HgCdTeSe (I212121); HSE06; theoretical smallest direct band-gap energy Eg,dir: 0.63 eV; theoretical Eg^SOC: 0.42 eV
GaTeI (Pnma, orthorhombic); HSE06; theoretical smallest direct band-gap energy Eg,dir: 2.41 eV
chalcopyrite cadmium tin diarsenide (I-42d, tetragonal); HSE06; theoretical smallest direct band-gap energy Eg,dir: 0.22 eV; calculated density: 5.57 g/cm³; vs measured: band gap 0.26 eV, density 5.72 g/cm³ (chalcopyrite)
KZn(NH2)2F (C2/c); HSE06; theoretical smallest direct band-gap energy Eg,dir: 4.54 eV; calculated density: 2.03 g/cm³